YBi2O4Cl (P4/mmm) by DFT (PBE) -> calculated band gap 1.41 eV [lab value: band gap 2.5 eV (powder, diffuse reflectance)]
marcasite-type iron diselenide, uniaxially strained by -1% along [001] by DFT (PBEsol) -> calculated E_g (direct) 0.873 eV
ordered ZnSe0.5Te0.5 (P-4m2, #115), under 6 GPa pressure by PET-MAD-S 1.6 (machine-learned potential) -> mean atomic volume 23.3 Å^3/atom
PtCu3 (Pm-3m, #221), under 3 GPa pressure by PET-OMAD-S (machine-learned potential) (remark: without LO-TO splitting) -> highest-frequency Γ mode without LO–TO splitting 243 cm^-1